Calculated properties

| Compound | Symmetry | System | Functional | Computed lowest direct band-gap energy E_dir [eV] | observed |
|---|---|---|---|---|---|
| PbSrSn₂O₆ (lead strontium tin oxide) | #187 | - | HSE06@PBE | 4.087 | - |
| ordered Ga₀.₃₇₅Al₀.₆₂₅As | #156 | +1.2% biaxial strain in the (11-20) plane | LDA | 0.781 | - |
| AlN (aluminum nitride) | - | - | HSE06+D4 | 5.382 | band gap 6.2 eV (wurtzite, 300 K, direct) |
| wurtzite zinc telluride | - | - | r2SCAN | 1.889 | ZnTe (P63mc): band gap 2.3 eV (nanostructure, micro-photoluminescence of single nanowires at room temperature) |
| Ba1 Hf1 O2 S1 | #123 | at 3 GPa | HSE06@PBE | 3.755 | - |
| Bi2Sb2S3Te3 | C2/m | - | PBE+D3(BJ) | 0.148 | - |
| Bi1 Sb1 Te3 | #26 | +0.8% biaxial strain in the (001) plane | HSE06@PBE | 0.732 | - |
| PbHgI₄ (lead mercury iodide) | #156 | - | PBE0@PBE | 3.100 | - |
| AlNbO₄ (aluminum niobate) | #30 | -0.75% biaxial strain in the (100) plane | HSE03 | 4.625 | - |
| RbNbO₃ (rubidium niobate) | #99 | - | GW (G0W0@LDA) | 4.325 | - |
| ordered GeS₀.₅Se₀.₅ | - | two-dimensional structure, +2.4% biaxial strain in its plane | HSE06@PBE | 1.949 | - |
| double perovskite barium yttrium tantalate | #225 | - | HSE06@PBE | 5.237 | band gap 4.6 eV (powder, diffuse reflectance) |
| Ba1 La1 Li1 O6 Te1 | #216 | at 4 GPa | HSE06@PBE | 5.753 | - |
| Ge1 Mg1 Te3 | #6 | +2.4% biaxial strain in the (001) plane | LDA | 0.325 | - |
| Cd1 Mo1 O6 S1 | - | two-dimensional structure | r2SCAN+rVV10 | 3.319 | - |
| Bi3InS3Se3 | R3m | - | PBE0 | 1.569 | - |
| BaCaAsI | Pmm2 | - | HSE06 | 1.662 | - |
| beta-mercurous molybdate | - | - | HSE06@PBE | 2.912 | - |
| InB4N3As2 | Cm | - | r2SCAN+D3(BJ) | 1.119 | - |
| ScAl₂N₃ (scandium aluminum nitride) | #156 | - | MS2 | 3.193 | - |
| TeSiO4 | Cmmm | on the lattice of TeGeO4 | r2SCAN+rVV10 | 1.353 | - |
| tetragonal lead bismuth niobate | - | at 16 GPa | r2SCAN | 1.695 | - |
| Al1 Ba1 F2 Ga1 O3 | #190 | - | PBE0@PBE | 6.829 | - |
| ordered MoS₁.₂₅Se₀.₇₅ | #6 | - | GW (G0W0@PBE) | 1.541 | - |